DFT results

According to DFT-r2SCAN, Li4MnCu4P (space group P4/n) has a maximum local magnetic moment of 3.97 Bohr magnetons, a magnetisation μ0M of 0.38 T, an absolute spin polarisation at the Fermi level of 24 % and an energy advantage of parallel spin alignment over the best alternative arrangement of 14 meV per magnetic atom.
At the the learned potential PET-MAD, at its own relaxed structure and not DFT's level, Na2LaGeO4F (space group I4/mcm) shows a MLIP-relaxed volume of 12.49 Å^3/atom, a ML-potential formation energy at its own relaxed geometry of -2.674 eV per atom and an E_hull (ML potential only, no DFT relaxation) of 34 meV atom⁻¹.
At the r2SCAN+rVV10 level, NaLi2GaP2 (space group I-42d) shows a volume per atom of 18.0 Å^3/atom.
At the DFT-HSE06 level, orthorhombic CsMnFeSe3 (space group C222_1) shows a calculated Eg^dir of 1.82 eV.
At the DFT-PBE level, MnS3 (space group P-1) shows a formation energy from the elements of -0.34 eV per atom.
According to DFT-HSE06, reidite (ZrSiO4) (space group I41/a) has a magnetization M of 0.00 Bohr magnetons per atom.
At the DFT-PBEsol level, α-dicobalt silicide shows a volume per atom of 10.2 Å^3/atom. In the lab, Co2Si (Pnma) shows a volume of 10.89 Å³/atom (diffraction).
According to r2SCAN+rVV10, monoclinic K2Mn3S4 (space group P2/c) has a magnetization M of 0.00 Bohr magnetons per atom.
According to DFT-r2SCAN, orthorhombic W3CoB (space group Cmcm) has a maximum local magnetic moment of 1.58 Bohr magnetons, a magnetisation μ0M of 0.33 T, an absolute spin polarisation at the Fermi level of 27 % and an energy advantage of parallel spin alignment over the best alternative arrangement of 12 meV per magnetic atom.
According to a fit to the RPA's screening (on r2SCAN's bands), rhombohedral CaSn2I6 (space group R-3m) has a screening parameter of 1.12 Å⁻¹.
At the DFT-HSE06 level, monoclinic CaAu2ThO4 (space group C2/m) shows a calculated Eg^dir of 3.93 eV, a ρ of 8.47 g/cm^3 and a formation energy with respect to competing phases of 91 meV atom⁻¹.
At the r2SCAN linear response, mean field level, orthorhombic TiReF8 (space group Cmmm) (transition: Néel) shows a mean-field T_N from linear-response exchange constants of 56 K.